## cubic TiMoCo4 (space group F-43m)
DFT-PBEsol results
lattice constant a: 6.550 Å
density: 8.973 g/cm³
mean distance to the nearest neighbour: 2.443 Å

## orthorhombic Y2AlSi2 (space group Immm)
DFT-r2SCAN results
lattice constant a: 4.075 Å
lattice constant b: 5.708 Å
lattice constant c: 8.748 Å
density: 4.259 g/cm³
mean distance to the nearest neighbour: 2.685 Å
shortest distance from Si to its first shell of neighbours: 2.402 Å
measured: a = 4.05, b = 5.748, c = 8.663 Å (single crystal, single-crystal X-ray diffraction, on the paper's own axes)

## monoclinic Mn3PdCu2Al6 (space group P2/m), at 4.5 gigapascals
DFT-PBE results
lattice constant a: 7.273 Å
lattice constant b: 2.789 Å
lattice constant c: 8.328 Å
density: 5.959 g/cm³
mean distance to the nearest neighbour: 2.562 Å
mean distance from the Pd site to its 12 nearest neighbours: 2.684 Å

## monoclinic ordered Sn0.5Si0.5O2 (space group C2), at 3 gigapascals
DFT (LDA) results
lattice constant a: 4.843 Å
lattice constant b: 9.017 Å
lattice constant c: 8.183 Å
density: 3.923 g/cm³
mean distance to the nearest neighbour: 1.687 Å

## SnGeSb2Te5 (space group Cm), +1% biaxial strain in the (010) plane
DFT-PBEsol results
lattice constant a: 13.61 Å
lattice constant b: 6.099 Å
lattice constant c: 9.584 Å
density: 6.249 g/cm³
mean distance to the nearest neighbour: 2.900 Å
shortest distance from Te to its first shell of neighbours: 2.832 Å
measured: unstrained SnGeSb2Te5 (trigonal, P-3m1): density = 6.46 g/cm³ (X-ray density)

## hexagonal LaPd2In (space group P63/mmc), at 2 gigapascals
DFT-r2SCAN results
lattice constant a: 4.641 Å
lattice constant c: 9.289 Å
density: 8.943 g/cm³
mean distance to the nearest neighbour: 2.847 Å
shortest distance from Pd to its first shell of neighbours: 2.778 Å
longest distance from Pd to its first shell of neighbours: 3.178 Å
measured: LaPd2In (P63/mmc) at ambient pressure: a = 4.649, c = 9.362 Å (powder X-ray diffraction)

## hexagonal zinc selenide, +0.75% biaxial strain parallel to (0001)
DFT-PBEsol results
lattice constant a: 4.009 Å
lattice constant c: 6.510 Å
density: 5.289 g/cm³
mean distance to the nearest neighbour: 2.448 Å
shortest distance from Zn to its first shell of neighbours: 2.448 Å
longest distance from Zn to its first shell of neighbours: 2.451 Å
measured: unstrained ZnSe (P63mc): a = 4.003, c = 6.54 Å (single crystal); unstrained ZnSe (wurtzite, P63mc): density = 5.266 g/cm³

## monoclinic Sc4InB2N7 (space group Cm)
DFT-PBE results
lattice constant a: 13.45 Å
lattice constant b: 3.017 Å
lattice constant c: 8.388 Å
density: 4.150 g/cm³
mean distance to the nearest neighbour: 1.869 Å
β of the conventional cell: 103.1 °